Simulation summary

[optPBE-vdW] Nb7Au (space group P4/mmm), at 8 gigapascals: N(E) within ~0.2 eV of E_F = 0.892 states/eV per atom
[PBEsol+SOC] CoPdNi2N (space group P4/mmm) (remark: not the ground state): N(E) within ~0.4 eV of E_F = 1.387 states/eV per atom, largest local magnetic moment (spin contribution) = 1.384 μ_B, largest orbital moment magnitude on any atom = 0.122 μ_B
[r2SCAN+D3(BJ)-ATM] WNbSiN (space group Pmm2): atomic volume = 13.1 Å³ per atom
[SevenNet-l3i5 (machine-learned potential)] CoGaSn (space group F-43m) (remark: without LO-TO splitting): highest Γ-point phonon frequency = 176 1/cm
[AM05] NiPd5GeSi2 (space group Amm2): N(E) within ~0.2 eV of E_F = 0.214 states/eV per atom
[vdW-DF3-opt1] Ti3Cu4Ga2 (space group P-62m): enthalpy of formation = -0.26 eV per atom
[Stillinger-Weber (force field)] ordered HgS0.5Se0.5 (space group I-42d): Voigt–Reuss–Hill shear modulus = 21.31 GPa, Young's modulus (Voigt–Reuss–Hill average) = 57.10 GPa, elastic modulus C11 = 80.65 GPa, elastic modulus C12 = 48.62 GPa, elastic modulus C13 = 48.75 GPa, elastic modulus C33 = 80.75 GPa
[rVV10] ordered LaSBr0.5I0.5 (space group Pmm2) (remark: doubtful: it relaxed to a cell whose proportions differ from the given one's by over 8%): hole effective mass m_h* harmonically averaged over directions = 1.156 m_e
[r2SCAN+D3(BJ)] ordered SbSe1.5S0.5 (space group Cm): atomic volume = 27.4 Å³ per atom
[DFT (r2SCAN)] CsSrBr3 (space group Pnma): lowest ω_opt(Γ) (< 0 if imaginary) = 20.34 1/cm
[DFT-PBEsol] Zr2CuB2 (space group Cmmm) (remark: without LO-TO splitting): highest Γ-point phonon frequency = 802 1/cm
[DFT (LDA)] Ta2CO (space group P-3m1): enthalpy of formation = -1.08 eV per atom
[TM] B1 GaN: atomic volume = 9.5 Å³ per atom [expt.: GaN (P63mc): volume = 11.52 Å³/atom (diffraction)]
[DFT-PBEsol] Na3AgAu2F6 (space group C2/m): B_0 = 42 GPa
[DFT-PBEsol] CaZnAl (space group Imma): polycrystalline P-wave velocity = 5.532 km/s, transverse acoustic velocity v_T in polycrystalline form = 3.367 km/s, θ_D^el = 409.1 K
[DFT (r2SCAN)] In4AlGaN4Sb2 (space group P1): lowest ω_opt(Γ) (< 0 if imaginary) = 44.61 1/cm
[DFT (r2SCAN)] Rh2AuAl (space group P4/mmm): N(E) within ~0.2 eV of E_F = 0.920 states/eV per atom, average band velocity magnitude at E_F = 3.102 10⁵ m/s
[r2SCAN+rVV10] Pt2Se3Te (space group P3m1), -2% uniaxial strain along [1-100]: N(E) within ~0.2 eV of E_F = 0.249 states/eV per atom
[rVV10] VS2 (space group R-3m), at the lattice parameters of TaS2 (remark: without LO-TO splitting): highest Γ-point phonon frequency = 331 1/cm [expt.: unstrained VS2 (P-3m1): highest zone-centre phonon = 390 cm⁻¹ (powder, 5 K, far-infrared absorption in a CsI pellet)]
[TPSS] TiVGe (space group P-62m): magnetic moment = 0.27 μB/atom
[rev-vdW-DF2] HfAuAl (space group P-6m2) (remark: without LO-TO splitting): highest Γ-point phonon frequency = 336 1/cm
[PET-OMAD-S (machine-learned potential)] BeHg3S4 (space group I-42m): B_0 = 66 GPa
[HSEsol] Al4N3P (space group P3m1): B_0 = 164 GPa
[DFT (LDA)] ZnPI (space group Cmcm): N(E) within ~0.2 eV of E_F = 0.173 states/eV per atom
[DFT (LDA)] BaSbP (space group Cmmm), at 4.5 gigapascals: calculated bandgap = 0.00 eV
[DFT (r2SCAN)] SrAl2S4 (space group I422), under biaxial strain of +1.6% in the (110) plane: a-axis length = 7.516 Å, lattice parameter c = 5.989 Å, ρ = 2.650 g cm⁻³, nearest-neighbor distance averaged over all atoms = 2.397 Å, smallest first-neighbour distance of strontium = 3.176 Å, longest Sr bond length in the first coordination shell = 3.216 Å
[HSE06+D3(BJ)] BiTeS2 (space group C2) (remark: doubtful): hole effective mass m_h* harmonically averaged over directions = 0.544 m_e
[hybrid DFT (HSE06)] Cs3Bi2Br9 (space group P-3m1), under biaxial strain of +1.5% in the (0001) plane: calculated bandgap = 3.30 eV [expt.: unstrained Cs3Bi2Br9 (P-3m1): optical gap = 2.84 eV (spectroscopic ellipsometry)]
[DFT (r2SCAN)] MgCu2In2S5 (space group Cm) (remark: without LO-TO splitting): highest Γ-point phonon frequency = 382 1/cm
[PET-MAD-S 1.6 (machine-learned potential)] ordered SnS0.4Se0.4Te0.2 (space group R3m): enthalpy of formation = -0.38 eV per atom
[SevenNet-0 (machine-learned potential)] V4RhAu3 (space group I4/mmm): Voigt–Reuss–Hill shear modulus = 38.46 GPa, Young's modulus (Voigt–Reuss–Hill average) = 107.0 GPa, elastic modulus C11 = 219.5 GPa, elastic modulus C12 = 144.7 GPa, elastic modulus C13 = 131.2 GPa, elastic modulus C33 = 220.4 GPa
[HSE12s] MgHfPtZn (space group F-43m), under biaxial strain of +1.5% in the (001) plane: calculated bandgap = 0.00 eV